First-principles data

## CoNiO₃ (cobalt nickel oxide) [R-3], -3% biaxial strain in the (0001) plane
DFT-PBEsol results
lattice parameter along the a axis: 4.638 Å
lattice constant c: 13.43 Å
mass per unit volume: 6.596 g/cc
average nearest-neighbor distance ⟨d_NN⟩: 1.848 Å
d_min(O–first shell): 1.838 Å
distance from O to its farthest first-shell neighbor: 1.976 Å

## NiPtAl5 [R3m]
PET-OMat-S (machine-learned potential) results
VRH shear modulus G: 32.70 GPa
E_Hill: 89.09 GPa
elastic modulus C11: 140.5 GPa
elastic modulus C12: 80.22 GPa
elastic modulus C13: 87.58 GPa
elastic modulus C33: 190.5 GPa

## TiO₂ (titanium dioxide) [P6₂22], -2% biaxial strain in the (10-10) plane
PET-OMat-S (machine-learned potential) results
total energy per atom referenced to zero strain: 4.413 meV atom⁻¹
average in-plane normal stress (+ tensile, − compressive): -1.699 GPa

## CoPt₂Ni₂Si₄ (cobalt platinum nickel silicide) [P3m1], +0.5% uniaxial strain along [0001]
SevenNet-0 (machine-learned potential) results
total energy per atom referenced to zero strain: 0.181 meV atom⁻¹
uniaxial tensile stress (negative in compression): 0.795 GPa

## magnesite (MgCO3) [R-3c], +3% biaxial strain in the (0001) plane
PET-MAD-S 1.6 (machine-learned potential) results
atomic volume: 9.6 Å³ per atom
expt.: unstrained MgCO3 (R-3c): volume 9.29 Å³/atom (diffraction)

## KCoF₃ (potassium cobalt fluoride) [P4/mmm], at 1.5 GPa
DFT (LDA) results
DOS near E_F (about ±0.4 eV): 0.700 states/eV per atom
max. atomic spin moment m_s: 2.490 Bohr magnetons
expt.: KCoF3 (P4/mmm) at ambient pressure: ordered moment 3.33 μB (powder, for Co, neutron diffraction)

## LuF₃ (lutetium fluoride) [P-3m1], +4.5% shear strain between [1-100] and [11-20]
DFT-PBEsol results
total energy per atom referenced to zero strain: 5.223 meV atom⁻¹
shear component of the stress tensor: 2.680 GPa

## ordered Sn₀.₂₅Ge₀.₂₅Si₀.₅O₂ [Imm2]
BLYP results
electron effective mass: 0.33 m0

## TaNbCN [Pm], -1.5% uniaxial strain along [100]
DFT-PBEsol results
theoretical band gap: 0.00 eV

## InVCGe [R3m]
LAK results
remark: doubtful: it includes the strain energy of another functional's geometry
ΔE_f: 0.60 eV per atom

## SnZnSeTe [Pm]
RPBE results
remark: doubtful: it includes the strain energy of another functional's geometry
ΔE_f: -0.33 eV per atom

## CoAl₂O₄ (cobalt aluminate) [Fd-3m]
rigid-ion Morse (force field) results
remark: not the ground state
atomic volume: 9.4 Å³ per atom

## NbSeTe, sheet
DFT-PBE results
average nearest-neighbor distance ⟨d_NN⟩: 2.676 Å
thickness d from the bottommost to the topmost atom: 3.498 Å
lattice parameter along the a axis: 3.582 Å
avg. NN distance at the Nb site (6 neighbors): 2.712 Å

## FeCoNi₂ intermetallic [Pmm2], -1% uniaxial strain along [001]
MEAM (force field) results
atomic volume: 11.2 Å³ per atom

## BaSrTi2O6 [Amm2], +1% uniaxial strain along [100]
PET-MAD-S 1.6 (machine-learned potential) results
total energy per atom referenced to zero strain: 0.876 meV atom⁻¹
uniaxial tensile stress (negative in compression): 2.253 GPa

## SnO₂ (tin dioxide) [P6₂22]
rigid-ion Morse (force field) results
atomic volume: 24.0 Å³ per atom
expt.: SnO2 (P42/mnm): volume 11.97 Å³/atom (diffraction)

## Cd2Zn2PbGeO8 [Pmm2], +4.5% shear strain between [100] and [010]
HSE06@PBE results
theoretical band gap: 1.48 eV

## MnS (manganese sulfide) [P6₃/mmc]
DFT-PBE results
remark: doubtful
DOS near E_F (about ±0.2 eV): 0.067 states/eV per atom

## CoNi₂Si₆ (cobalt nickel silicide) [I4/mmm], -0.5% biaxial strain in the (110) plane
DFT (LDA) results
DOS near E_F (about ±0.2 eV): 0.170 states/eV per atom

## TiWO₅ (titanium tungsten oxide) [I4mm]
DFT-PBEsol results
remark: doubtful
harmonic mean of the directional hole effective masses: 1.440 m0

## Pr₂MnNiO₆ double perovskite
DFT-r2SCAN results
remark: 4f levels left out
theoretical lowest unoccupied minus highest occupied band energy on the Brillouin-zone sampling grid (can exceed the band gap, 0 if smaller than 0.1 eV): 1.70 eV

## Li₃CuB₄C₄ [P2/m]
PBEsol0 results
remark: doubtful: the step to a band edge, which was taken from another method's bands, may not hold here
theoretical band gap: 1.30 eV

## 1T-HfSe2 [P-3m1]
DFT (LDA) results
theoretical lowest direct bandgap: 1.260 eV
expt.: smallest direct gap 2.02 eV (1T, reflectivity)

## B₂Te₅ [I4/m]
DFT-PBEsol results
electron effective mass: 0.31 m0

## HfSSe, 2D slab
LAK results
remark: doubtful
EA: 4.82 eV

## WSSe, 2D slab
MS2 results
theoretical band gap: 1.82 eV

## Cs₂LiSbBr₆ [P4/mmm]
SevenNet-0 (machine-learned potential) results
remark: without LO-TO splitting
highest phonon wavenumber at q = 0 (without LO–TO splitting): 187 1/cm

## SnPtSe₄ (tin platinum selenide), 2D slab
optB88-vdW results
EA: 4.92 eV

## Au2AgBi [P-6m2], on the lattice of Au2AgSn
DFT-PBEsol results
avg. NN distance at the Bi site (6 neighbors): 2.819 Å

## InI (indium(I) iodide) [Cmcm], -1.6% uniaxial strain along [010]
DFT-PBEsol results
atomic volume: 34.4 Å³ per atom
expt.: unstrained InI (Cmcm): volume 37.20 Å³/atom (diffraction)

## Pb2SnTiO6 [Pm]
DFT-r2SCAN results
harmonic mean of the directional hole effective masses: 0.640 m0

## ordered AlP₀.₅As₀.₅ [P-4m2], +5.4% shear strain between [100] and [001]
DFT-PBEsol results
wavenumber of the lowest-lying optical phonon at the Brillouin zone centre (negative if imaginary): 113.3 1/cm